- Ga4NaCs3Te6 in #12: r²SCANh calculated least direct gap 1.78 eV, density 4.77 g/cm³
- Fe6Mg7LiTe14 in #147: r²SCAN bulk modulus 53 GPa
- TaRu3TiSr6O18 in #146: r²SCAN density 6.08 g/cm³, energy above competing phases -4 meV/atom, cohesive energy 5.80 eV/atom
- Ga2CuCo3Ti2 in #224: r²SCAN density 7.85 g/cm³, energy above competing phases 36 meV/atom, cohesive energy 4.56 eV/atom, states at Fermi level 0.44 per eV per atom
- Bi2S5 in #4: r²SCAN+rVV10 energy of formation -0.16 eV/atom
- FeCo2Se3 in #167, double counting: fixed, kelvin: 600: PBEsol+DMFT at 600 K with a fixed double counting, paramagnetic paramagnet's gap by DMFT 0.0 eV, lasting local moment by DMFT 2.60 μB, instantaneous local moment by DMFT 2.85 μB
- Y2CaBa2C3 in #2: r²SCAN energy of formation -0.24 eV/atom
- CrZnF4 in #13: r²SCAN+U energy of formation -2.62 eV/atom
- Bi2Ag2LiCs3 in #12: r²SCAN density 5.43 g/cm³, energy above competing phases 11 meV/atom, cohesive energy 2.17 eV/atom
- Mg2La2Te5 in #115: r²SCAN+rVV10 net moment 0.00 μB/atom
- TaSe in #12: r²SCAN+rVV10 density 11.33 g/cm³, energy above competing phases 98 meV/atom, cohesive energy 6.17 eV/atom, states at Fermi level 0.39 per eV per atom
- Sn2Ba in #164: r²SCAN density 5.76 g/cm³, energy above competing phases -51 meV/atom, cohesive energy 3.52 eV/atom, states at Fermi level 0.04 per eV per atom
- Ca4P2Se in #166: r²SCAN volume 27.5 Å³/atom
- Cu5InO4 in P21/c: r²SCAN volume 13.2 Å³/atom
- AlCu in #164, spin-paired calculation: r²SCAN+rVV10 density 5.32 g/cm³, cohesive energy 4.11 eV/atom, states at Fermi level 0.191 per eV per atom; vs observed: AlCu (η, C2/m): density 5.31 g/cm³
- CoFeGe2 in #164: r²SCAN gain of a spin spiral over the lowest collinear order 0.0 meV per magnetic atom, twist of the spin spiral 0 ° per nm, angle from collinear of the spiral's nearest spins that turn 0.00 °, share of a twist's cost that competing couplings take away 40 %
- RbSb in #19: r²SCAN+rVV10 energy of formation -0.57 eV/atom; vs observed: formation enthalpy -100 kJ/mol (298.15 K, National Bureau of Standards selected value)
- Ga4NiFe2 in #139: r²SCAN calculated band gap 0.00 eV
- InV2Ta in #194: r²SCAN volume 17.8 Å³/atom
- WRuO4 in #18: r²SCAN+U calculated band gap 0.97 eV
- Co2MnAs in #225: r²SCAN volume 11.8 Å³/atom
- AuSe3 in #2: r²SCAN+rVV10 density 7.65 g/cm³, energy above competing phases 41 meV/atom, cohesive energy 2.96 eV/atom, states at Fermi level 0.18 per eV per atom
- BaU2O6 in Fm-3m: r²SCAN+U net moment 0.00 μB/atom
- AlCa2F7 in #62: r²SCAN density 3.12 g/cm³, energy above competing phases 1 meV/atom, cohesive energy 5.48 eV/atom